Computed values

Q: What does PBE give for SnSi5C6 in P3m1?
A: The m<sub>e</sub>* is 0.46 m₀.

Task: estimate the LDA result for tetragonal Mg<sub>4</sub>YNbO<sub>8</sub> in I-4, #82.
Answer: m<sub>e</sub>* 0.52 m₀

Task: estimate the LDA result for chalcopyrite AgGaSe<sub>2</sub> (remark: doubtful: the gap is so narrow that the bands may be inverted).
Answer: m<sub>e</sub>* 0.05 m₀

Task: estimate the PBEsol result for rhombohedral Cd<sub>3</sub>SSe<sub>2</sub> in R3, #146 ((0001) biaxial strain, ε = +3%).
Answer: m<sub>e</sub>* 0.07 m₀

Task: estimate the GFN1-xTB (tight binding) result for monoclinic ordered Ge<sub>0.2</sub>Si<sub>0.8</sub> in C2/m, #12 (under uniaxial strain of +3% in the [010] direction) (remark: doubtful: the gap is so narrow that the bands may be inverted).
Answer: m<sub>e</sub>* 0.39 m₀

Q: What does PBEsol give for rhombohedral NaICl<sub>2</sub> in R-3m, #166?
A: The m<sub>e</sub>* is 0.83 m₀.

Q: What does r2SCAN give for monoclinic TaVO<sub>5</sub> in P2<sub>1</sub>/m, #11 ((010) biaxial strain, ε = +1.5%) (remark: doubtful)?
A: The m<sub>e</sub>* is 2.49 m₀.

Task: estimate the LDA+SOC result for tetragonal ordered AlP<sub>0.75</sub>As<sub>0.25</sub> in P-4m2, #115 ((001) biaxial strain, ε = +2.25%).
Answer: m<sub>e</sub>* 0.35 m₀

Q: What does PBEsol give for GeZrO4 in P21/m (+2% uniaxial strain along [010])?
A: The m<sub>e</sub>* is 1.05 m₀.

Task: estimate the r2SCAN result for trigonal Cs<sub>2</sub>HfMgBr<sub>6</sub> in P-3m1, #164.
Answer: m<sub>e</sub>* 1.13 m₀

Q: What does PBEsol give for trigonal Mg<sub>2</sub>CdZn<sub>3</sub>O<sub>6</sub> in P3m1, #156 ((11-20) in-plane biaxial strain of +2.4%, no out-of-plane cell relaxation)?
A: The m<sub>e</sub>* is 0.21 m₀.

Q: What does MS2 give for trigonal Pb<sub>2</sub>SnI<sub>6</sub> in P3m1, #156 ((0001) in-plane biaxial strain of +4.5%, no out-of-plane cell relaxation)?
A: The m<sub>e</sub>* is 0.46 m₀.

Task: estimate the r2SCAN result for monoclinic InGa<sub>3</sub>Al<sub>2</sub>N<sub>6</sub> in Cm, #8 (under uniaxial strain of -1% in the [010] direction).
Answer: m<sub>e</sub>* 0.22 m₀

Task: estimate the PBEsol result for tetragonal ordered PbCl<sub>0.4</sub>Br<sub>1.6</sub> in P4/n, #85 (remark: doubtful).
Answer: m<sub>e</sub>* 0.53 m₀

Q: What does r²SCAN+D3(BJ) give for TlGaSeTe in R3m (remark: doubtful: the gap is so narrow that the bands may be inverted)?
A: The m<sub>e</sub>* is 0.06 m₀.

Q: What does PBE+D4 give for hexagonal Ba<sub>2</sub>H<sub>3</sub>NO<sub>6</sub> in P-62m, #189?
A: The m<sub>e</sub>* is 3.89 m₀.

Task: estimate the PBEsol+D3(BJ) result for tetragonal LaOCl in P4/nmm, #129 ((100) biaxial strain, ε = +1.5%).
Answer: m<sub>e</sub>* 0.92 m₀

Q: What does rev-vdW-DF2 give for LaTa3O9 in C2/m (-1% uniaxial strain along [010]) (remark: doubtful)?
A: The m<sub>e</sub>* is 0.47 m₀.

Task: estimate the PBE result for tetragonal GeZrSi<sub>2</sub>O<sub>8</sub> in I-4, #82.
Answer: m<sub>e</sub>* 0.42 m₀

Task: estimate the PBE result for rhombohedral Ga<sub>3</sub>PO<sub>7</sub> in R3m, #160 ((0001) biaxial strain, ε = +3%).
Answer: m<sub>e</sub>* 0.31 m₀

Q: What does PBEsol give for rhombohedral Hf<sub>3</sub>Sn<sub>3</sub>N<sub>8</sub> in R-3m, #166?
A: The m<sub>e</sub>* is 0.50 m₀.

Task: estimate the BLYP result for tetragonal NaLaSn<sub>2</sub>O<sub>6</sub> in I-42m, #121.
Answer: m<sub>e</sub>* 0.25 m₀

Task: estimate the TPSS result for tetragonal NaLaTi<sub>2</sub>O<sub>6</sub> in P4/mmm, #123.
Answer: m<sub>e</sub>* 0.62 m₀

Q: What does PBE give for monoclinic Ti<sub>3</sub>SiO<sub>8</sub> in C2/m, #12 ((001) biaxial strain, ε = +1.6%)?
A: The m<sub>e</sub>* is 0.94 m₀.

Task: estimate the vdW-DF-C09 result for I2O5 in P21/c (-3% biaxial strain in the (010) plane).
Answer: m<sub>e</sub>* 0.72 m₀

Q: What does WC give for rhombohedral Tl<sub>3</sub>SbS<sub>3</sub> in R3m, #160?
A: The m<sub>e</sub>* is 0.27 m₀.
In experiments on it, the electron mass is 0.12 m_e (10 K, from exciton line shapes in wavelength-modulated reflection).

Task: estimate the PBE+U result for Zn2SnGeO6 in R3.
Answer: m<sub>e</sub>* 0.19 m₀

Task: estimate the GLLB-SC result for monoclinic PbGe<sub>2</sub>SiTe<sub>5</sub> in Cm, #8 (remark: doubtful: the gap is so narrow that the bands may be inverted).
Answer: m<sub>e</sub>* 0.51 m₀

Q: What does PBEsol+D3(BJ) give for 3R-WS<sub>2</sub>?
A: The m<sub>e</sub>* is 0.47 m₀.

Task: estimate the r2SCAN result for trigonal Mg<sub>3</sub>SSe<sub>2</sub> in P-3m1, #164.
Answer: m<sub>e</sub>* 0.32 m₀

Task: estimate the PBE result for trigonal Sc<sub>2</sub>Ge<sub>2</sub>S<sub>5</sub> in P-3m1, #164.
Answer: m<sub>e</sub>* 0.38 m₀

Q: What does PBE+D3(BJ) give for rhombohedral LuAl<sub>3</sub>O<sub>6</sub> in R-3, #148?
A: The m<sub>e</sub>* is 0.39 m₀.